{"compound": "OsSbS", "space_group": "P2₁/c", "system": "(001) facet, 5.8 Å film", "method": "HSE06", "calculated band gap [eV]": 0.00, "lab value": "bulk OsSbS (P21/c): band gap = 1.2 eV (thermal gap, from data above 700 K, resistivity vs temperature)"}
{"compound": "Mg₂Sc intermetallic", "space_group": "P6₃/mmc", "system": "(101̄0) facet, 11.1 Å film", "method": "r²SCAN", "work function Φ [eV]": 3.52}
{"compound": "NiCuSb2", "space_group": "P-3m1", "system": "(10-10) surface, 10.5 Å film", "method": "r²SCAN", "work function Φ [eV]": 4.57}
{"compound": "antimony(III) selenide (Sb₂Se₃)", "system": "iodine incorporated on the selenium sublattice (site 1 of 3) in a sheet, 16.7% I", "method": "LDA", "unit-cell edge length a [Å]": 3.934, "cell length b [Å]": 10.51, "distance between the outermost atomic planes [Å]": 5.658, "mean distance between the dopant and its 5 nearest neighbours [Å]": 3.304, "per-atom area change ΔA/A_0 [%]": 9.527}
{"compound": "Zr₂OsCu intermetallic", "space_group": "P4/mmm", "system": "(110) facet, 4.6 Å film", "method": "PBE", "work function Φ [eV]": 3.86}
{"compound": "chromium iron telluride (CrFeTe₂)", "space_group": "P3̄m1", "system": "(101̄0) facet, 3.5 Å film", "method": "PBE", "net magnetization [μB per atom]": 1.49}
{"compound": "HgZnS2", "space_group": "P63mc", "system": "Br substituting for S (next to 1 Hg and 3 Zn), 1 in 16", "method": "PET-OMAD-S (machine-learned potential)", "substitution energy [eV]": 0.19}
{"compound": "gallium monoarsenide (GaAs)", "space_group": "I4̄m2", "system": "cadmium incorporated on the gallium sublattice, under -3% of biaxial strain in the (001) plane, 1 in 16", "method": "PBEsol", "remark": "doubtful", "substitution energy [eV]": 1.08}
{"compound": "3C-carborundum", "system": "(110) facet, 9.3 Å film, hydrogen-capped", "method": "r²SCAN", "valence band maximum below the vacuum level [eV]": 5.29}
{"compound": "ordered GaP₀.₅As₀.₅", "space_group": "Pmc2₁", "system": "(110) facet, 10.3 Å film", "method": "PW91", "electron affinity χ [eV]": 3.88}
{"compound": "TaV4", "system": "(110) film, about 8 Å thick ({321} on the underlying cubic axes), with Nb for the outermost V", "method": "PBE", "electronic density of states near the Fermi level (within about 0.2 eV) [states/eV per atom]": 1.359}
{"compound": "NbSiC2", "space_group": "P63mc", "system": "(11-20) surface, 4.8 Å film", "method": "PBEsol", "work function Φ [eV]": 4.09}
{"compound": "SnSiGeO₆", "space_group": "P1", "method": "PBEsol", "average electron effective mass [m_0]": 0.47}
{"compound": "ordered AlSb₀.₂₅P₀.₇₅", "space_group": "P4̄3m", "method": "PBEsol", "density ρ [g/cm³]": 2.983, "average nearest-neighbor distance [Å]": 2.424, "unit-cell edge length a [Å]": 5.642, "P–neighbour distance averaged over the 4 closest atoms [Å]": 2.402, "Sb–neighbour distance averaged over the 4 closest atoms [Å]": 2.575}
{"compound": "In5GaSe6", "space_group": "Cm", "system": "sheet, 2 layers", "method": "LDA", "remark": "doubtful", "valence band maximum below the vacuum level [eV]": 5.54}
{"compound": "titanium niobium germanide (TiNbGe₂)", "space_group": "Cmmm", "method": "r²SCAN", "remark": "doubtful: it includes the strain energy of another functional's geometry", "enthalpy of formation [eV atom⁻¹]": -0.35}
{"compound": "ordered Al₀.₅Ga₀.₅As", "space_group": "I4̄m2", "method": "HSE06", "calculated widest band gap in the vicinity of the Fermi level [eV]": 1.449, "calculated ε(lowest unoccupied) − ε(highest occupied) [eV]": 1.449}
{"compound": "tetra-auricupride (AuCu)", "system": "(110) facet, 4.0 Å film", "method": "PBEsol", "work function Φ [eV]": 5.09}
{"compound": "thallous iodide (TlI)", "space_group": "Cmcm", "method": "LDA", "calculated band gap [eV]": 1.84, "lab value": "band gap = 2.79 eV"}
{"compound": "L10 CuNi", "method": "PBE", "direction-averaged Drude plasma frequency [eV]": 5.648, "in-plane Drude plasma frequency [eV]": 5.901, "c-axis Drude plasma frequency [eV]": 5.105, "product of resistivity and electron mean free path, averaged over directions [10⁻¹⁶ Ω m²]": 6.813, "product of resistivity and electron mean free path in the ab plane [10⁻¹⁶ Ω m²]": 6.042, "bulk resistivity × MFP, c direction [10⁻¹⁶ Ω m²]": 9.148}
{"compound": "ordered Hf₀.₅Zr₀.₅SeTe", "space_group": "P3̄m1", "system": "niobium incorporated on the hafnium sublattice, 1 in 4", "method": "r2SCAN+rVV10", "remark": "doubtful", "electronic density of states near the Fermi level (within about 0.4 eV) [states/eV per atom]": 0.300}
{"compound": "tantalum niobium oxide (TaNbO₅)", "space_group": "Pm", "system": "neutral oxygen vacancy (next to 1 Nb and 1 Ta), under +2.4% of biaxial strain in the (001) plane (on the ordered crystal's own axes), 28-atom cell, from the pure elements", "method": "PBE", "defect formation enthalpy ΔH_f [eV]": 5.48}
{"compound": "ordered Ga₀.₅Al₀.₅P₀.₅As₀.₅", "space_group": "P3m1", "system": "(112̄0) facet, 5.9 Å film", "method": "LDA", "electron affinity χ [eV]": 4.61}
{"compound": "niobium antimonide (Nb₅Sb₄)", "space_group": "I4/m", "system": "(001) facet, 5.4 Å film", "method": "MACE-MPA-0 (machine-learned potential)", "surface energy [J/m2]": 1.37}
{"compound": "ordered Hf₀.₅Zr₀.₅Se₂", "space_group": "C2/m", "system": "2D form, 1 layer", "method": "PBE0@PBE", "calculated band gap [eV]": 1.83}
{"compound": "chalcopyrite AGS", "method": "PBEsol", "V/N [Å^3/atom]": 20.9, "lab value": "volume = 21.15 Å³/atom (diffraction)"}
{"compound": "ordered Hf₀.₂₅Ti₀.₇₅O₂", "space_group": "I4̄2m", "method": "MACE-MPA-0 (machine-learned potential)", "V/N [Å^3/atom]": 10.6}
{"compound": "monoclinic zirconium oxide", "space_group": "P2₁/c", "system": "phosphorus incorporated on the oxygen sublattice (3-fold site), 1 in 16", "method": "PBEsol", "unit-cell edge length a [Å]": 5.181, "cell length b [Å]": 5.331, "c [Å]": 5.222, "mean distance between the dopant and its 3 nearest neighbours [Å]": 2.529, "change in average atomic volume [%]": 1.830}
{"compound": "TaNbCN", "space_group": "R-3m", "system": "(11-20) surface, 7.8 Å film", "method": "PET-OMAD-S (machine-learned potential)", "surface energy [J/m2]": 2.97}
{"compound": "disilver carbonate (Ag₂CO₃)", "space_group": "P2₁/m", "system": "(001) facet, 14.8 Å film", "method": "HSE06@PBE", "calculated band gap [eV]": 2.18, "lab value": "bulk Ag2CO3 (monoclinic, P21/m): band gap = 2.5 eV"}
{"compound": "Cd₃SSeTe", "space_group": "P3m1", "system": "bismuth incorporated on the tellurium sublattice, under -1.5% of biaxial strain in the (0001) plane (on the ordered crystal's own axes), 1 in 4", "method": "PBEsol", "remark": "doubtful: the moment doesn't fit the electron count, so bands are partly filled on this k-mesh", "total magnetization of the cell [μB]": 0.666, "maximum local spin moment [μB]": 0.182}
{"compound": "CsNaCl2", "space_group": "R-3m", "system": "(11-20) surface, 11.1 Å film", "method": "SCAN", "valence band maximum below the vacuum level [eV]": 5.91}